Calculated properties

Task: estimate the DSH result for tetragonal SrBaTi2N4 (space group P4mm).
Answer: calculated VBM–CBM gap 2.0 eV

Q: What does DD-RSH-CAM give for InAl5N6 (space group P31m) (on the lattice of GaAl5N6)?
A: The calculated VBM–CBM gap is 5.5 eV.

Task: estimate the LDA result for MgYPdGa (space group F-43m).
Answer: calculated VBM–CBM gap 0.0 eV

Q: What does HSE06 give for tetragonal MgSeO4 (space group I-4) (ε_biax = +0.75% in the (001) plane)?
A: The calculated VBM–CBM gap is 6.3 eV.

Q: What does RS-DDH+SOC give for tetragonal K4GaI5 (space group I4)?
A: The calculated VBM–CBM gap is 4.8 eV.

Task: estimate the rev-vdW-DF2 result for hexagonal NbS (space group P-6m2) (ε_biax = +2% in the (10-10) plane).
Answer: calculated VBM–CBM gap 0.0 eV

Task: estimate the HSE06 result for Cu2GaAlOSe3 (space group P1) (on the lattice of Cu2InAlOSe3).
Answer: calculated VBM–CBM gap 1.5 eV

Q: What does HISS+SOC give for tetragonal MgZn4Se2Te3 (space group I-4m2) (under uniaxial strain of +1.2% in the [001] direction)?
A: The calculated VBM–CBM gap is 2.1 eV.

Q: What does HSE06 give for tetragonal RbN3 (space group I4/mcm) (lattice fixed to that of CsN3)?
A: The calculated VBM–CBM gap is 5.2 eV.

Q: What does SCAN give for monoclinic MoAg (space group P2_1/m)?
A: The calculated VBM–CBM gap is 0.0 eV.

Q: What does PBEsol give for rhombohedral Zn7STe6 (space group R-3m)?
A: The calculated VBM–CBM gap is 0.0 eV.

Q: What does PBEsol give for hexagonal Cs2AgAuTe2 (space group P-6m2) (under uniaxial strain of -1% in the [0001] direction)?
A: The calculated VBM–CBM gap is 0.0 eV.

Q: What does HSE06 give for Ca2AlAsO6 (space group Fm-3m) (on the lattice of Sr2AlAsO6)?
A: The calculated VBM–CBM gap is 3.3 eV.

Task: estimate the DD-RSH-CAM result for triclinic MgZn4Te2Se3 (space group P1).
Answer: calculated VBM–CBM gap 2.8 eV

Q: What does HSE06 give for monoclinic BaPd2Sn2 (space group C2/m) (under uniaxial strain of +0.8% in the [100] direction)?
A: The calculated VBM–CBM gap is 0.0 eV.

Task: estimate the HSE06 result for ilmenite-type ZnSnO3 (space group R-3).
Answer: calculated VBM–CBM gap 3.4 eV
Experimentally, ZnSnO3 (R-3) has a band gap of 3.7 eV (powder, optical absorption).